compound	space group	system	functional	remark	result	experiment
cubic LaAlO₃	-	-	PBE0@PBE	-	calculated minimum direct energy gap 6.009 eV	LaAlO3 (R-3c): band gap 5.6 eV (single crystal, optical measurement)
CrOBr	-	sheet, on the lattice of CrOCl	DFT (r2SCAN)	-	magnetic moment per atom 1.00 μB/atom	-
4H-Ge	-	+2% biaxial strain in the (0001) plane, other dimensions held	DFT (PBEsol)	-	calculated bandgap 0.00 eV	-
ordered GeS₀.₆Se₀.₄	#44	-	MACE-MPA-0 (machine-learned potential)	without LO-TO splitting	top zone-centre optical mode 218 1/cm	-